Simulation summary

| Formula | Space group | System | Theory | Remark | Result | lab value |
|---|---|---|---|---|---|---|
| TaTi2PdSi4 | Pmmm, no. 47 | - | PET-OMat-S (machine-learned potential) | - | formation energy -0.39 eV atom⁻¹ | - |
| ordered W0.25Mo0.75O3 | Pm, no. 6 | -2.4% uniaxial strain along [100] | PBEsol | - | calculated E_g^dir 1.610 eV | - |
| ZrRu3B2 | P6/mmm, no. 191 | - | PBE | - | theoretical density 9.061 g cm⁻³; average nearest-neighbor distance 2.294 angstrom; length of lattice vector a 5.453 angstrom; lattice parameter c 2.961 angstrom; ⟨d_NN⟩ (Ru site, 4-fold coordination) 2.161 angstrom | - |
| ScInGa2O6 | R3, no. 146 | +1.5% biaxial strain in the (0001) plane, other dimensions held | PBEsol | - | electron effective mass m* 0.27 m₀ | - |
| VSnS4 | Cmmm | at 2 GPa | PBEsol | - | length of lattice vector a 7.968 angstrom; lattice parameter b 8.002 angstrom; lattice parameter c 3.719 angstrom; theoretical density 4.172 g cm⁻³; average nearest-neighbor distance 2.361 angstrom; min. S–1NN distance 2.324 angstrom | - |
| MoN (molybdenum mononitride) | P6_3mc, no. 186 | - | TPSS | doubtful | electronic DOS in a window of about ±0.2 eV centered on the Fermi energy 0.705 states/eV per atom; mean Fermi velocity ⟨v_F⟩ 3.747 10⁵ m/s | - |
| Li2GaPTe | P4/mmm, no. 123 | - | PBEsol | without LO-TO splitting | highest optical phonon frequency at Γ 422 1/cm | - |
| MgCoGe2N4 | Cm, no. 8 | - | MACE-MPA-0 (machine-learned potential) | - | formation energy 0.06 eV atom⁻¹ | - |
| rhombohedral GaLaO3 | R-3c | +2.4% biaxial strain in the (0001) plane, other dimensions held | HSE06@PBE | - | calculated energy band gap 4.30 eV | unstrained GaLaO3 (orthorhombic perovskite, Pnma): band gap = 4.4 eV |
| MnBO3 | R-3c, no. 167 | - | PBEsol | - | theoretical density 4.265 g cm⁻³; average nearest-neighbor distance 1.512 angstrom; length of lattice vector a 4.609 angstrom; lattice parameter c 14.45 angstrom; ⟨d_NN⟩ (Mn site, 6-fold coordination) 2.016 angstrom | - |
| Mg2AsCl | R3m | - | HSE06 | - | calculated energy band gap 0.65 eV | - |
| Ba2PbSnO6 | P4/mmm, no. 123 | +0.5% uniaxial strain along [110] | r2SCAN | - | E_strain 0.198 meV per atom; uniaxial stress σ (positive in tension) 1.105 GPa | - |
| ordered Sn0.3Ge0.7 | Cm, no. 8 | - | optB88-vdW | - | cell volume per atom 27.9 Å3/atom | - |
| ZrNiGe2Si2 | C2, no. 5 | - | PBE | - | formation energy -0.08 eV atom⁻¹ | - |
| Ti3CrN4 | C2/m | - | PBE | doubtful: it includes the strain energy of another functional's geometry | formation energy -1.61 eV atom⁻¹ | - |
| ordered In0.5Al1.5O3 | C2/m, no. 12 | - | vdW-DF2 | - | formation energy -2.82 eV atom⁻¹ | - |
| Be3Ti | R-3m | +2.4% uniaxial strain along [11-20], other dimensions held | r2SCAN | - | electronic DOS in a window of about ±0.4 eV centered on the Fermi energy 0.336 states/eV per atom; spin polarisation near the Fermi level 0.02 %; largest on-site spin moment 0.761 Bohr magnetons | - |
| TaWCo6 | P-6m2, no. 187 | spins alternating (0001) planes | PBE | - | cell volume per atom 11.8 Å3/atom | - |
| RhCo2Pt3 | P4/mmm, no. 123 | +1% uniaxial strain along [100] | optB86b-vdW | - | electronic DOS in a window of about ±0.2 eV centered on the Fermi energy 1.409 states/eV per atom; spin polarisation near the Fermi level -17.56 %; largest on-site spin moment 1.894 Bohr magnetons | - |
| K2Cr9O19 | C2/m, no. 12 | - | r2SCAN | - | net spin moment 0.60 μ_B/atom | - |
| ZrSSe | P3m1 | +1.2% uniaxial strain along [11-20] | optB88-vdW | - | calculated E_g^dir 1.134 eV | - |
| ZnO (zinc oxide) | P4/mmm, no. 123 | +2.4% biaxial strain in the (001) plane, other dimensions held | rVV10 | - | E_strain 23.04 meV per atom; ⟨σ_∥⟩ (tension positive) 10.01 GPa | - |
| GeO2 (germanium dioxide) | P2_13, no. 198 | - | HSE06@PBE | - | calculated E_g^dir 5.197 eV | GeO2 (rutile, P42/mnm): band gap = 4.68 eV (10 K, optical absorption) |
| Mn2NiCd | P4/mmm, no. 123 | - | PET-OMat-S (machine-learned potential) | - | formation energy 0.12 eV atom⁻¹ | - |
| Fe2B2O5 (iron pyroborate) | P-1, no. 2 | - | PBE+U | - | length of lattice vector a 3.305 angstrom; lattice parameter b 6.217 angstrom; lattice parameter c 9.504 angstrom | a = 3.231, b = 6.157, c = 9.355 Å (single crystal, single-crystal diffraction, on the paper's own axes) |
| CrO3 | Ama2 | +2% uniaxial strain along [100] | r²SCAN+D3(BJ) | doubtful | lattice parameter b 8.229 angstrom; average nearest-neighbor distance 1.628 angstrom; min. Cr–1NN distance 1.584 angstrom | CrO3 (Ama2): a = 5.743, b = 8.557, c = 4.789 Å (diffraction, on the paper's own axes) |
| ordered In0.75Ga0.25N | Pm, no. 6 | - | PBEsol | - | cell volume per atom 14.4 Å3/atom | - |
| SiSn | I-4m2 | - | GFN1-xTB (tight binding) | - | cell volume per atom 18.9 Å3/atom | - |
| ordered Hf0.5Zr0.5SiO4 | I-4m2, no. 119 | -1.2% uniaxial strain along [100] | PET-MAD-S 1.6 (machine-learned potential) | - | E_strain 1.874 meV per atom; uniaxial stress σ (positive in tension) -4.688 GPa | - |
| TaMoCN | P3m1, no. 156 | - | r2SCAN | - | electronic DOS in a window of about ±0.4 eV centered on the Fermi energy 0.302 states/eV per atom | - |
| CdCu2 | I4/mmm, no. 139 | - | PBE | - | electronic DOS in a window of about ±0.2 eV centered on the Fermi energy 0.309 states/eV per atom; mean Fermi velocity ⟨v_F⟩ 11.07 10⁵ m/s | - |
| Ta2NbN3 | Pmm2, no. 25 | +2% uniaxial strain along [010] | PBEsol | - | length of lattice vector a 2.884 angstrom; lattice parameter b 9.162 angstrom; lattice parameter c 5.149 angstrom; theoretical density 12.13 g cm⁻³; average nearest-neighbor distance 2.076 angstrom; min. Ta–1NN distance 2.023 angstrom | - |